{"formula": "ordered Si0.5Ge0.5", "sg": "C2/m", "case": "(001)-oriented surface, film thickness: 13.4 Å, termination: H", "xc": "PBE0@PBE", "ionization energy [eV]": 5.4}
{"formula": "ordered Hf0.5Zr0.5N", "sg": "P-6m2", "case": "(11-20)-oriented surface, film 4.8 angstroms in thickness", "xc": "PET-OMAD-S (machine-learned potential)", "surface energy γ [J m⁻²]": 2.5}
{"formula": "ordered Sn0.5Ge0.5Se2", "sg": "P2/m", "case": "freestanding sheet, thickness 1 layer", "xc": "SevenNet-l3i5 (machine-learned potential)", "remark": "doubtful: it includes the strain energy of another functional's geometry", "E_form [eV/atom]": -0.2}
{"formula": "VMoN2", "sg": "P-6m2", "case": "(11-20)-oriented surface, film 5.6 angstroms in thickness", "xc": "DFT-LDA", "WF [eV]": 4.8}
{"formula": "CaCd2Sb2", "sg": "P-3m1", "case": "(10-11)-oriented surface, film 14.2 angstroms in thickness", "xc": "HSE06@PBE", "calculated minimum direct band gap [eV]": 1.142}
{"formula": "FePS3", "sg": "C2/m", "case": "sheet, 2 layers", "xc": "DFT-LDA", "WF [eV]": 5.4, "measured": "FePS3 (monoclinic layered, C2/m): work function = 5.35 eV ((001) face, ARPES secondary electron cutoff)"}
{"formula": "ordered Mg0.375Zn0.625O", "sg": "Pm", "case": "neutral Mg on the Zn site (Mg_Zn) (site 2 of 5), 32-atom host supercell", "xc": "HSE06@PBE", "calculated largest E_g near the Fermi energy [eV]": 3.433, "calculated E_gap (HOMO-LUMO) [eV]": 3.433}
{"formula": "Ag", "sg": "R-3m", "case": "(10-11) surface, 4.9 Å film", "xc": "EAM (force field)", "surface energy γ [J m⁻²]": 0.6, "measured": "Ag (Fm-3m): mean surface energy = 1.1 J/m² (at the melting point)"}
{"formula": "RuIr2NiSi8", "sg": "Cmmm", "xc": "r2SCAN meta-GGA", "crystallographic density D_x [g/cc]": 7.289, "⟨d_NN⟩ [angstrom]": 2.383, "lattice constant a [angstrom]": 7.937, "cell parameter along the b axis [angstrom]": 11.22, "lattice parameter c [angstrom]": 3.934, "avg. distance from Ir to its 8 NNs [angstrom]": 2.455}
{"formula": "NbRu3Al2", "sg": "Cmmm", "xc": "DFT (PBEsol)", "E_form [eV/atom]": -0.6}
{"formula": "MoGeSi", "sg": "I4mm", "case": "(110) surface, 7.0 Å film", "xc": "MACE-MPA-0 (machine-learned potential)", "surface energy γ [J m⁻²]": 1.6}
{"formula": "KLaTi2O6", "sg": "Amm2", "case": "N substitutional on O (N_O) (site 3 of 3), 1 out of 18", "xc": "PBE+U", "total magnetization of the cell [μ_B]": 1, "maximum atom-resolved spin moment [μ_B]": 0.779}